scandium tantalate (space group P2/m); r2SCAN+D3(BJ); a-axis lattice constant 4.592 Å; lattice parameter b 3.124 Å; c 5.476 Å
Cu2RhSe4 (space group P2/m); HSE06 hybrid DFT; D(E) averaged from about 0.2 eV below to about 0.2 eV above E_F 0.374 states/eV per atom
Ag2 Ca4 Ga1 (space group R-3m); HISS; D(E) averaged from about 0.2 eV below to about 0.2 eV above E_F 0.447 states/eV per atom
Heusler MgPd2Sb, Sb-site Sn (SnSb), 1 in every 8 substituted; r2SCAN+rVV10+SOC; substitution energy E_sub -0.4 eV
NiSi (space group Pmmn); DFT (PBEsol); θ_D from elastic constants 520.1 K [expt.: NiSi (Pnma): Debye temperature = 497 K (single crystal, calorimetric, T^3 term of the low-temperature specific heat)]
Nb1 Pt2 Se3 Te3 (space group Cm); PBEsol+DMFT; maximum PM-phase persistent d-shell moment 0.232 Bohr magnetons; maximum instantaneous local moment of a d shell 1.748 Bohr magnetons; m*/m_band 1.079
In2Ga2P3As (space group Amm2), neutral O interstitial, 32-atom cell, from the pure elements; LAK (remark: doubtful: it includes the strain energy of another functional's geometry); formation energy E_f -1.4 eV
Al4GeSiO10 (space group Amm2), neutral Al vacancy (site 1 of 2), 48-atom cell; HSE06 hybrid DFT (remark: doubtful); theoretical max. energy gap near E_F 3.591 eV; theoretical occupied-unoccupied gap 1.208 eV; net spin magnetic moment per cell 1 Bohr magnetons; largest atomic spin magnetic moment 0.686 Bohr magnetons
ramsdellite TiO2 (space group Pnma), Ir substituting for Ti, 1 in 8; r2SCAN meta-GGA (remark: doubtful); theoretical max. energy gap near E_F 0.897 eV [expt.: undoped TiO2 (phase not stated): band gap = 3.2 eV (bulk)]
In4Sn5 (space group I4/mmm); vdW-DF2 (remark: doubtful); D(E) averaged from about 0.4 eV below to about 0.4 eV above E_F 0.465 states/eV per atom
Ba3 Ca1 Sr3 (space group P63/m), (0001) face, 13.7 Å thick film; vdW-DF-cx; D(E) averaged from about 0.2 eV below to about 0.2 eV above E_F 1.114 states/eV per atom
N3 Zr4 (space group I4/mmm), neutral O interstitial (O_i), 35-atom simulation cell; OFR2; D(E) averaged from about 0.4 eV below to about 0.4 eV above E_F 0.434 states/eV per atom